DFT results

DFT (PBE) predicts that EuPd3 (space group Pm-3m) has a cell volume per atom of 18.3 Å^3/atom.

DFT (r2SCAN) predicts that RuGa2 (space group I4/mmm) has a cell volume per atom of 14.0 Å^3/atom.

DFT (PBE) predicts that Cs3MnFeS4 (space group P1) has a cell volume per atom of 34.5 Å^3/atom.

DFT (r2SCAN) gives Y2Pt3Sn3 (space group P63/mcm) (no spin) a cell volume per atom of 22.7 Å^3/atom.

r²SCANh predicts that YCuSe2 (space group P3m1) has a cell volume per atom of 23.2 Å^3/atom.

r²SCAN+rVV10 predicts that antifluorite Rb2Se has a cell volume per atom of 42.3 Å^3/atom. In experiments on it, the volume is 42.97 Å³/atom (diffraction).

DFT (PBE) gives Mn2Ni4RhCu (space group I4/mmm) a cell volume per atom of 11.9 Å^3/atom.

DFT (r2SCAN) gives LiMn3O6 (space group Cm) a cell volume per atom of 9.5 Å^3/atom.

DFT (PBE) predicts that YNi2Al3 (space group P6/mmm) (no spin) has a cell volume per atom of 16.0 Å^3/atom.

DFT (r2SCAN) predicts that CeGaSi2 (space group P-3m1) has a cell volume per atom of 20.8 Å^3/atom.

r²SCAN+rVV10 gives CsSrCl3 (space group R-3c) a cell volume per atom of 34.8 Å^3/atom.

DFT (PBE) gives Ho2Ir5B2 (space group R-3m) a cell volume per atom of 15.1 Å^3/atom.

HSEsol gives HgZn4Te5 (space group I-4) a cell volume per atom of 29.0 Å^3/atom.

DFT (PBE) gives ScPtAs (space group Pnma) (no spin) a cell volume per atom of 17.4 Å^3/atom.

r²SCAN+rVV10 gives Ca2Ge2ICl5 (space group R-3m) a cell volume per atom of 28.8 Å^3/atom.

vdW-DF3-opt2 gives BiAlO3 (space group Cm) a cell volume per atom of 11.9 Å^3/atom.